DFT results

rhombohedral AsGaSZn (R3m, #160); HSE06+D3; formation energy per atom -0.7 eV/atom
ZnIn5S8 (F-43m); r2SCAN meta-GGA; density 4.68 g/cc; signed distance to the hull of all other phases (positive above) 44 meV/atom; atomisation energy per atom 3.40 eV/atom; Fermi-level density of states 0.20 per eV per atom
triclinic As2Lu4O9 (P1, #1); r²SCANh; clamped-ion dielectric permittivity ε(∞) 3.43; lowest Γ-point optical vibrational wavenumber 51 cm-1; top of the phonon spectrum at Γ with the LO–TO correction applied 778 cm-1
BaP2 (P21/c); r²SCAN+rVV10; r2SCAN Boltzmann-transport lattice thermal conductivity κ_l along the best-conducting direction at 300 K 0.85 W/m-K
L21 Fe2GeMn; r2SCAN meta-GGA; net magnetic moment μ 0.0 μB/atom; vs experiment: Fe2GeMn (alloy, P63/mmc): saturation moment per atom 1.275 μB (10 K, SQUID magnetometry up to 5 T)
(11-23) rhombohedral AlFe3Y2 surface (R-3m, #166); r2SCAN meta-GGA; surface energy γ 1.5 J m-2
orthorhombic GePb3S4 (Pmn21, #31); r²SCAN+rVV10; net magnetic moment μ 0.0 μB/atom
cubic N3OTi4 (Pm-3m, #221); r2SCAN meta-GGA; density 5.44 g/cc; signed distance to the hull of all other phases (positive above) 59 meV/atom; atomisation energy per atom 6.59 eV/atom; Fermi-level density of states 0.47 per eV per atom